Simulation summary

honeycomb sodium iridate | DFT-r2SCAN | bulk modulus: 108 GPa; vs observed: bulk modulus 89.9 GPa (single crystal, high-pressure single-crystal X-ray diffraction)